Calculations on SrPdSi$_3$ (strontium palladium silicide) (space group I4mm, no. 107) with HSE06 yield a calculated electronic band gap of 0.0 eV. Calculations on InAl2NP2 (space group I-4m2) (-3% uniaxial strain along [001]) with PBEsol yield a calculated electronic band gap of 0.6 eV. Calculations on InAl3P4 (space group Pmm2) (on the lattice of InAl3As4) with HSE06 yield a calculated electronic band gap of 2.4 eV. With HSE12+SOC, we obtain for CdIn$_4$Sb$_4$Se (space group R3m, no. 160) a calculated electronic band gap of 0.2 eV. Calculations on RhAl$_6$Ge$_2$ (rhodium aluminum germanide) (space group P$\bar{6}$2m, no. 189) with HSE06 yield a calculated electronic band gap of 0.0 eV. Calculations on the Hf-Pb compound HfPb$_2$ (space group P4/nmm, no. 129) with revTPSS yield a calculated electronic band gap of 0.0 eV. Calculations on SnSi$_3$ (tin silicide) (space group P$\bar{3}$m1, no. 164) (+1.5% [0001] uniaxial strain) with r²SCAN (remark: doubtful: the gap is so narrow that the bands may be crossed or inverted) yield a calculated electronic band gap of 0.1 eV. With DD-RSH-CAM, we obtain for CB4Cl6O (space group R3m) (at 3 GPa) a calculated electronic band gap of 6.9 eV. Calculations on LaRuRhP2 (space group I-4m2) with HSE06 yield a calculated electronic band gap of 0.0 eV. With HSE06, we obtain for Cd3Hg2Se5 (space group I-4m2) (+2% uniaxial strain along [100], other dimensions held) a calculated electronic band gap of 0.6 eV. With HSE03+SOC, we obtain for Au$_4$Te$_2$SeS (space group Cm, no. 8) (remark: doubtful: it relaxed to a cell whose proportions differ from the given one's by over 8%) a calculated electronic band gap of 0.0 eV. With HSE06, we obtain for CsTaAs$_2$ (cesium tantalum arsenide) (space group I$\bar{4}$2d, no. 122) a calculated electronic band gap of 0.3 eV. With HSE06, we obtain for SrCu$_2$Se$_2$ (strontium copper selenide) (space group I4/mmm, no. 139) a calculated electronic band gap of 1.7 eV. With HSE06, we obtain for the Pd-Cu-Ag-Zn compound Pd$_6$Cu$_2$AgZn$_3$ (space group P$\bar{1}$, no. 2) a calculated electronic band gap of 0.0 eV. Calculations on Zn4AuCu (space group P4/mmm) (on the lattice of Pd4AuCu) with HSE12s yield a calculated electronic band gap of 0.0 eV. Calculations on MoVSe$_4$ (molybdenum vanadium selenide) (space group P$\bar{6}$m2, no. 187) with HSE06+D3(BJ) yield a calculated electronic band gap of 0.4 eV. With HSE06, we obtain for BaZnO$_2$ (barium zinc oxide) (space group Cmcm, no. 63) a calculated electronic band gap of 3.9 eV. With PBEsol, we obtain for Hg$_6$S$_2$SeTe$_3$ (space group P3m1, no. 156) a calculated electronic band gap of 0.0 eV. With r²SCAN, we obtain for Cu$_3$Te$_2$ (copper telluride) (space group R32, no. 155) (at the lattice parameters of Pd$_3$Te$_2$) a calculated electronic band gap of 0.0 eV. With LMBJ, we obtain for Mg4ZnS2Se3 (space group Imm2) a calculated electronic band gap of 3.9 eV. Calculations on MgBeSn$_2$P$_2$As$_2$ (space group P1, no. 1) with HISS+SOC yield a calculated electronic band gap of 1.9 eV. Calculations on InAl$_3$N$_4$ (indium aluminum nitride) (space group Pmm2, no. 25) with r2SCAN+D3(BJ)-ATM yield a calculated electronic band gap of 2.5 eV. Calculations on Cd$_2$HfSnO$_6$ (cadmium hafnium tin oxide) (space group R3, no. 146) with rev-vdW-DF2 yield a calculated electronic band gap of 2.0 eV. In the lab, LiZnP (F-43m) shows a band gap of 2.12 eV (95 K). Calculations on half-Heusler lithium zinc phosphide with HSE06 yield a calculated electronic band gap of 1.9 eV.